Computed values

With LDA, we obtain for InBi (Pmmn) (remark: doubtful) a ⟨v_F⟩ of 9.761 10⁵ m/s. Calculations on W2MoO9 (#164) ((0001) plane strained biaxially by +3.6%) with PBE yield an elastic strain energy of 30.53 meV atom⁻¹ and an average in-plane stress (σ_xx + σ_yy)/2 (tensile > 0) of 9.895 GPa. Experimentally, YAlO3 (P63/mmc) has a volume of 12.34 Å³/atom (diffraction). With PBEsol, we obtain for YAlO3 (yttrium monoaluminate) (#167) an average volume per atom of 10.0 Å³ per atom. Calculations on ordered Si0.5Ge0.25Sn0.25 (#160) with SCAN (remark: doubtful: the gap is so narrow that the bands may be crossed or inverted) yield a computed smallest valence-to-conduction band gap at the same k-point of 0.106 eV. With optB88-vdW, we obtain for ordered W0.5Mo0.5Se0.5Te1.5 (#6) a DOS near E_F (about ±0.4 eV) of 0.303 states/eV per atom. With PET-MAD-S 1.6 (machine-learned potential), we obtain for ZrS2 (zirconium(IV) sulfide) (#14) an average volume per atom of 20.9 Å³ per atom. With r2SCAN, we obtain for Ta3AlC2 (P63/mmc) (-2.25% uniaxial strain along [0001]) an average lateral strain of 0.559 %. With PBE0@PBE, we obtain for ordered In0.5Al0.5Se (#8) (uniaxially strained by +2% along [100]) a computed smallest valence-to-conduction band gap at the same k-point of 2.225 eV. Measurements on unstrained In0.75Ga0.25As (alloy, F-43m) find a band gap of 0.57 eV (13 K, photoluminescence). With HSE06, we obtain for luzonite-type In0.75Ga0.25As (#215) (ε_biax = +3% in the (001) plane, all other strains zero) (remark: doubtful: the step to a band edge, which was taken from another method's bands, may not hold here) a computed bandgap of 0.00 eV. Calculations on an ultrathin sheet of WTe2 (tungsten telluride) with LDA yield a DOS near E_F (about ±0.2 eV) of 0.172 states/eV per atom. Calculations on SnCdSeTe (#160) (constrained to the SnGeSeTe lattice) with rVV10 yield a wavenumber of the lowest-lying optical phonon at the Brillouin zone centre (negative if imaginary) of 48.28 cm-1. With GFN1-xTB (tight binding), we obtain for W3VS8 (#25) (+1.2% shear, axes [001] and [100]) a DOS near E_F (about ±0.4 eV) of 0.382 states/eV per atom, an elastic strain energy of 0.487 meV atom⁻¹ and a shear stress of 0.790 GPa. Calculations on CuZr (#221) (uniaxially strained by -1% along [110]) with EAM (force field) yield an average volume per atom of 16.7 Å³ per atom. With PBE, we obtain for Pb2ZrNbO6 (R3m) a DOS near E_F (about ±0.2 eV) of 0.379 states/eV per atom. With PBE, we obtain for zincblende indium(III) nitride a Hill-averaged shear modulus G_H of 51.50 GPa, a Young's modulus (Voigt–Reuss–Hill average) of 135.3 GPa, an elastic modulus C11 of 158.2 GPa, an elastic modulus C12 of 102.3 GPa and an elastic modulus C44 of 77.53 GPa. With MACE-MPA-0+D3(BJ) (machine-learned potential), we obtain for Lu2GaScO6 (#187) a wavenumber of the lowest-lying optical phonon at the Brillouin zone centre (negative if imaginary) of 68.97 cm-1.